Calculated properties

Si3GeO8 (Pmmm) by PBEsol -> atomic volume 8 Å3/atom
B2 MgLa by PBE -> atomic volume 31 Å3/atom [measured: volume = 31.05 Å³/atom (diffraction)]
TiIrCo2Si4 (Pm, monoclinic) by PET-OMAD-S (machine-learned potential) -> atomic volume 12 Å3/atom
stishovite (SiO2), under uniaxial strain of +1.5% in the [110] direction by non-SCC DFTB (tight binding) -> atomic volume 8 Å3/atom [measured: unstrained SiO2 (P42/mnm): volume = 7.76 Å³/atom (diffraction)]
TiTaNb2Co8 (R3m, rhombohedral), +1.5% equibiaxial strain in (0001) by MACE-MPA-0 (machine-learned potential) -> atomic volume 13 Å3/atom
HfN (P6_3/mmc, hexagonal), initial space group P63/mmc by PBE -> atomic volume 12 Å3/atom [measured: HfN (Fm-3m): volume = 11.53 Å³/atom (diffraction)]
Mo3AlC2 (P63/mmc) by PET-OMAD-S (machine-learned potential) -> atomic volume 12 Å3/atom
WS3 (P6/mmm, hexagonal) by PET-MAD-S 1.6 (machine-learned potential) -> atomic volume 27 Å3/atom
Hf3N2O3 (Cmcm, orthorhombic), under 6 GPa by PBE -> atomic volume 14 Å3/atom
Si (Pm-3m, cubic), under 10 GPa by LAK -> atomic volume 15 Å3/atom [measured: Si (Fd-3m) at ambient pressure: volume = 20.02 Å³/atom (diffraction)]
WMo2GeSi5 (Cm, monoclinic), under uniaxial strain of -2.4% in the [010] direction by MACE-MPA-0 (machine-learned potential) -> atomic volume 14 Å3/atom
HfWTe8 (P422) by RPBE -> atomic volume 32 Å3/atom
ordered PbS0.5Se0.5 (R-3m, rhombohedral) by r2SCAN -> atomic volume 28 Å3/atom
Au2Cu2InAg (I4mm, tetragonal) by PBE -> atomic volume 18 Å3/atom
B2AsSb (P-4m2, tetragonal) by PBE+D3(BJ) -> atomic volume 16 Å3/atom
ordered HgSe0.5S0.5 (P-4m2, tetragonal), -3.6% equibiaxial strain in (100) by rSCAN -> atomic volume 27 Å3/atom
OsC2 (Pmmn, orthorhombic) by PET-OMat-S (machine-learned potential) -> atomic volume 12 Å3/atom
RbSnBr3 (Pm-3m, cubic), +0.5% equibiaxial strain in (111) by PBE -> atomic volume 41 Å3/atom
Co2NBr (P3m1, trigonal) by PBE (remark: doubtful) -> atomic volume 15 Å3/atom
MgZnO2 (R3m) by LDA -> atomic volume 11 Å3/atom
In3GaSe3S (P3m1, trigonal), +1.5% equibiaxial strain in (0001) by PET-MAD-S 1.6+D3(BJ) (machine-learned potential) -> atomic volume 28 Å3/atom
hexagonal delafossite CuScO2 by SevenNet-l3i5+D3(BJ) (machine-learned potential) -> atomic volume 13 Å3/atom [measured: volume = 12.78 Å³/atom (11 K, diffraction)]
rock salt CsBr (Fm-3m, cubic) by PBE+D3(BJ) -> atomic volume 48 Å3/atom
Hf3Si3N8 (R3) by CHGNet 0.3.0 (machine-learned potential) -> atomic volume 12 Å3/atom